DFT results

HSE predicts that AgBr (P3m1) has a computed smallest valence-to-conduction band separation at the same k-point of 2.05 eV, a density of 5.50 g/cm3 and a signed distance to the hull of all other phases (positive above) of 34 meV atom⁻¹. When AgBr (phase not stated) is measured, the smallest direct gap is 4.44 eV (4.2 K, exciton peak plus binding energy, optical absorption). When AgBr (rock-salt, Fm-3m) is measured, the density is 6.473 g/cm³.

GGA-PBE gives TiW2B4 (Immm) (no spin) a ΔHf of -0.67 eV atom⁻¹.

r²SCAN predicts that CoS₂ (Pa3̄) has a largest site-resolved magnetic moment of 1.05 μB, a volume magnetization μ0M of 0.28 T, an absolute value of the spin polarization at EF of 100 % and a min(E_non-FM) − EFM of 68 meV per magnetic atom. When CoS2 (Pa-3) is measured, the ordered moment is 0.85 μB (for Co, neutron diffraction) and the saturation moment per atom is 0.3167 μB (cubic pyrite, single crystal, 2 K, SQUID magnetometry).

r²SCAN predicts that Ni₂YAs₃ (I4/mmm) has a magnetic moment per atom of 0.00 μB per atom.